{"compound": "HfAg5Sn2", "space_group": "Pmm2", "method": "LDA", "mean density of states in a window of roughly ±0.2 eV centred on EF [states/eV per atom]": 0.415}
{"compound": "orthorhombic Ru-Co compound Ru₃Co", "space_group": "Imm2", "system": "uniaxial strain ε = -3% along [010]", "method": "PBE+rVV10L", "mean density of states in a window of roughly ±0.2 eV centred on EF [states/eV per atom]": 1.014, "average Fermi velocity [10⁵ m/s]": 3.971, "electron spin polarization in an energy window around EF [%]": 1.91, "largest local magnetic moment (spin contribution) [μB]": 0.657, "E(ε) − E(0) [meV per atom]": 18.89, "uniaxial stress (+ tensile, − compressive) [GPa]": -15.57}
{"compound": "Nb2MnSi6", "space_group": "C222", "system": "+3% biaxial strain in the (001) plane, other dimensions held", "method": "PBE", "magnetic moment per atom [μ_B/atom]": 0.11}
{"compound": "BiCoSbTe₄", "system": "two-dimensional (2D) nanosheet", "method": "PBE", "magnetic moment per atom [μ_B/atom]": 0.15}
{"compound": "rutile niobium dioxide", "method": "vdW-DF2", "mean density of states in a window of roughly ±0.2 eV centred on EF [states/eV per atom]": 0.618}
{"compound": "antiferrodistortive strontium titanate", "method": "PBE+rVV10L+U", "remark": "doubtful: it includes the strain energy of another functional's geometry", "energy per atom referenced to the P63/mmc structure [meV per atom]": -55.64}
{"compound": "tetragonal Pt-Ag-Zn compound Pt₆AgZn", "space_group": "P4/mmm", "system": "uniaxial strain ε = +1% along [100]", "method": "PET-OMAD-S (machine-learned potential)", "V/N [Å3/atom]": 14.9}
{"compound": "monoclinic Al₂As₂In₂PSb", "space_group": "C2", "method": "PBE", "⟨dNN⟩ (Al site, 4-fold coordination) [angstrom]": 2.516}
{"compound": "trigonal selenium", "method": "revPBE+D3(BJ)", "V/N [Å3/atom]": 23.3, "experiment": "volume = 27.26 Å³/atom (diffraction)"}
{"compound": "TiSn2SSe5", "space_group": "P3m1", "method": "r²SCAN+D3(BJ)", "V/N [Å3/atom]": 24.3}
{"compound": "LiBiZr2Se6", "space_group": "Pmm2", "method": "PBEsol", "theoretical minimum direct band gap [eV]": 0.851}
{"compound": "Al4HfTiC5", "space_group": "R3m", "method": "PBEsol", "V/N [Å3/atom]": 11.3}